Calculated properties

IrCuAl2 in P4/mmm, tetragonal was studied in r²SCAN, where its lattice constant a equals 2.965 Å and its lattice constant c equals 5.996 Å.
Within PBE, a zinc dopant on an aluminum site in Ga2AlSb3 in P3m1, trigonal (1 in every 4 substituted) is found to have a lattice constant a of 4.384 Å, a lattice constant c of 10.78 Å, a mean distance from the doped site to its 4 nearest neighbours of 2.651 Å and a change in volume per atom of -0.652 %.
A chlorine dopant on an oxygen site (site 6 of 8) in HfZr2TiO8 in Pm, monoclinic (1 in every 16 substituted) was studied in PBEsol, where its lattice constant a equals 6.328 Å, its lattice constant b equals 3.962 Å, its lattice constant c equals 9.351 Å, its mean distance from the doped site to its 2 nearest neighbours equals 2.540 Å and its change in volume per atom equals -1.131 %.
Within LDA, Ge2SSe in R3m, rhombohedral is found to have a lattice constant a of 3.818 Å and a lattice constant c of 19.13 Å.
Within PBE, an arsenic dopant on a phosphorus site (site 2 of 3) in a sheet of silicon monophosphide (1 in every 18 substituted) is found to have a lattice constant a of 3.546 Å, a lattice constant b of 20.60 Å, a height between the outermost atoms of 4.889 Å, a mean distance from the doped site to its 3 nearest neighbours of 2.388 Å and a change in area per atom of 0.438 %.
A scandium dopant on an yttrium site in YGaN2 in P-4m2, tetragonal (1 in every 8 substituted) was studied in PBEsol, where its lattice constant a equals 3.438 Å, its lattice constant c equals 4.813 Å, its mean distance from the doped site to its 4 nearest neighbours equals 2.084 Å and its change in volume per atom equals -1.476 %.
Cl substituting for S in HfSSe in P3m1 (1 in 9) was studied in PBE+D3(BJ), where its lattice constant a equals 3.644 Å, its lattice constant c equals 5.960 Å, its mean distance from the doped site to its 3 nearest neighbours equals 2.671 Å and its change in volume per atom equals -0.080 %.
CuSn4 in Ccce, orthorhombic was studied in PBEsol, where its lattice constant a equals 6.290 Å, its lattice constant b equals 11.82 Å, its lattice constant c equals 6.280 Å, its density equals 7.662 g/cm³, its mean distance to the nearest neighbour equals 2.754 Å and its shortest distance between two atoms equals 2.754 Å.
Nb2MoCN2 in P-6m2, hexagonal was studied in r²SCAN, where its lattice constant a equals 2.951 Å and its lattice constant c equals 8.586 Å.
MgCuAs in P4/nmm, tetragonal was studied in PBE, where its lattice constant a equals 4.010 Å, its lattice constant c equals 6.312 Å, its density equals 5.327 g/cm³, its mean distance to the nearest neighbour equals 2.610 Å and its shortest distance between two atoms equals 2.571 Å. In the lab, it shows a = 3.961, c = 6.238 Å (diffraction).
Within PBE, dihafnium sulfide in P6_3/mmc, hexagonal is found to have a lattice constant a of 3.381 Å and a lattice constant c of 11.80 Å. When it is measured, a = 3.37, c = 11.79 Å (anti-2Ha-NbS2 type).
indium(III) fluoride in R-3m, rhombohedral was studied in PBEsol, where its lattice constant a equals 5.861 Å, its lattice constant c equals 7.183 Å, its density equals 4.005 g/cm³, its mean distance to the nearest neighbour equals 2.073 Å and its mean distance from In to its 6 nearest neighbours equals 2.073 Å. When InF3 (hexagonal, R-3c) is measured, the density is 4.39 g/cm³ (298 K).